Simulation summary

PBEsol run on FeIr2Rh, (100)-oriented film, ~8 Å thick ({110} of the parent tetragonal lattice), outermost Fe replaced by Cr finished: mean distance to the nearest neighbour = 2.555 Å, height between the outermost atoms = 5.593 Å, distance from a replaced site to the nearest atom of the rest of the film = 2.528 Å
r2SCAN run on hcp Co (P63/mmc), (0001) surface, 9.9 Å film finished: theoretical band gap = 0.00 eV; vs experiment: bulk Co (P63/mmc): band gap 0 eV (a metal, no gap)
optB88-vdW run on Pt3PdNi4 (P4mm) (remark: doubtful: it includes the strain energy of another functional's geometry) finished: formation energy = -0.03 eV per atom
HLE17 run on Mg2Cd2AsSe2I (P1) (remark: doubtful) finished: hole mass (harmonic mean over directions) = 0.864 m_e
r2SCAN run on ScHf2Zn9 (C2/m), Ga incorporated on the Zn sublattice (site 2 of 3), substituted fraction x = 1/27 finished: substitution energy = -0.09 eV
LDA run on Ti4ZnGe7 (I-4m2), neutral Zn vacancy, 48-atom cell, from the pure elements (remark: doubtful: it includes the strain energy of another functional's geometry) finished: formation energy = 1.59 eV
optB88-vdW run on BaPd6Ge4 (P-6m2), neutral missing Ge atom (9-fold site), 33-atom supercell, elemental reference states (remark: doubtful: it includes the strain energy of another functional's geometry) finished: formation energy = 1.32 eV
EAM (force field) run on Pt4NiAu (P4/mmm) finished: shear modulus (Hill average) = 47.28 GPa, Young's modulus (Hill average) = 132.2 GPa, elastic constant C11 = 337.1 GPa, elastic constant C12 = 182.7 GPa, elastic constant C13 = 194.6 GPa, elastic constant C33 = 211.4 GPa
r²SCAN+D4 run on AgAl6 (I4/mmm), (101) surface, 8.6 Å film finished: surface energy = 1.22 J/m²
WC run on Y3MnAl3Ge2 (P-62m) finished: density of states within about 0.4 eV of the Fermi level = 0.508 states/eV per atom, spin polarisation near the Fermi level = -48.36 %, largest spin moment on one atom = 1.822 μB, magnetocrystalline anisotropy (positive for an easy axis) = -0.029 meV/atom, magnetocrystalline anisotropy per volume (positive for an easy axis) = -0.245 MJ/m³, orbital moment of the most magnetic element = 0.043 μB
r²SCAN-L run on Pt2Al3 (P-3m1), Nb substituting for Al (6-fold site), 1 in 18 (remark: doubtful: it includes the strain energy of another functional's geometry) finished: substitution energy = 2.45 eV
HSE06 run on AlN (R3m) finished: theoretical widest gap near the Fermi level = 5.103 eV, theoretical gap between filled and empty levels = 5.103 eV; vs experiment: AlN (phase not stated): band gap 5.9 eV (298 K, listed as indirect)